[r2SCAN+D3(BJ)-ATM] Cu2InGaO4 (space group C2/m): calculated smallest direct gap = 1.057 eV
[GW (G0W0 from PBE)] ordered RuGe0.25Si0.75 (space group No. 146), under uniaxial strain of +0.75% in the [0001] direction (remark: doubtful: the step to a band edge, which was taken from another method's bands, may not hold here): calculated smallest direct gap = 0.369 eV
[HSE06@PBE] K2TaNbO6 (space group Pm), -4.5% biaxial strain in the (001) plane: calculated smallest direct gap = 4.580 eV
[GW (G0W0 from PBE)] InAlAsP (space group Pmm2), +2% uniaxial strain along [100]: calculated smallest direct gap = 1.542 eV
[HSEsol] Pb2SnTiS6 (space group Amm2): calculated smallest direct gap = 2.197 eV
[hybrid DFT (HSE06)] matlockite-type YOCl, under +2.25% shear between [001] and [100]: calculated smallest direct gap = 6.535 eV
[GW (G0W0 from PBE)] NaCl-type AgI: calculated smallest direct gap = 3.589 eV; vs expt.: AgI (wurtzite, P63mc): band gap = 2.8 eV (300 K)
[hybrid DFT (HSE06)] Cs2 I6 Sn1 (space group No. 225), under uniaxial strain of +1% in the [001] direction: calculated smallest direct gap = 0.966 eV
[HSE06@PBE] Mo2S3Te (space group P3m1): calculated smallest direct gap = 1.257 eV
[DFT (LDA)] Ag1 Au6 Rb1 S4 (space group No. 8), under uniaxial strain of +2% in the [010] direction: calculated smallest direct gap = 0.727 eV
[HSE06@PBE] InB5N6 (space group Amm2): calculated smallest direct gap = 2.041 eV
[GW (G0W0 from PBE)] Cd1 Pb1 Se2 (space group No. 156): calculated smallest direct gap = 2.081 eV
[DFT (PBE)] α-NaS: calculated smallest direct gap = 1.747 eV
[DFT (PBE)] B1 P1 (space group No. 186), at a pressure of 10 GPa: calculated smallest direct gap = 2.753 eV; vs expt.: B1 P1 (F-43m): smallest direct gap = 4.25 eV (film, photo- and electroreflectance)
[hybrid DFT (HSE06)] cubic BaTiO3: calculated smallest direct gap = 3.157 eV; vs expt.: band gap = 3.41 eV (thermal gap from high-temperature equilibrium conductivity (above 600 C), conductivity minimum vs PO2)
[GW (G0W0 from PBE)] NiAs-type MgTe (space group P63/mmc), +2% biaxial strain in the (10-10) plane, other dimensions held: calculated smallest direct gap = 2.845 eV; vs expt.: unstrained MgTe (zincblende, F-43m): band gap = 3.4 eV (direct, low temperature)